Simulation summary

According to GGA-PBEsol, hexagonal Zn2Ti6As in P-62m, hexagonal has a formation energy of -0.4 eV/atom. Measurements on HfPd (Cmcm) find a formation enthalpy of -134.8 kJ/mol, or -0.6986 eV/atom (high-temperature mixing calorimetry at 1400 K). According to PET-MAD-S 1.6 (machine-learned potential), HfPd in Cmcm has a formation energy of -0.7 eV/atom. According to rVV10+SOC, orthorhombic BePb2S3 in Immm, orthorhombic has a formation energy of -0.4 eV/atom. At the SG4 level, monoclinic TeSe2 in C2, monoclinic (remark: doubtful: it includes the strain energy of another functional's geometry) shows a formation energy of 0.0 eV/atom. According to LDA, CaBa4Se3S2 in Cm (remark: doubtful: it includes the strain energy of another functional's geometry) has a formation energy of -2.1 eV/atom. According to GGA-PBEsol, orthorhombic Sr2BaO3 in Immm, orthorhombic has a formation energy of -2.6 eV/atom. At the GGA-PBEsol level, Rb3YCl6 in R-3 shows a formation energy of -2.2 eV/atom. At the HSE06 level, rhombohedral ZnK2RbCsSb2 in R3m, rhombohedral shows a formation energy of -0.5 eV/atom.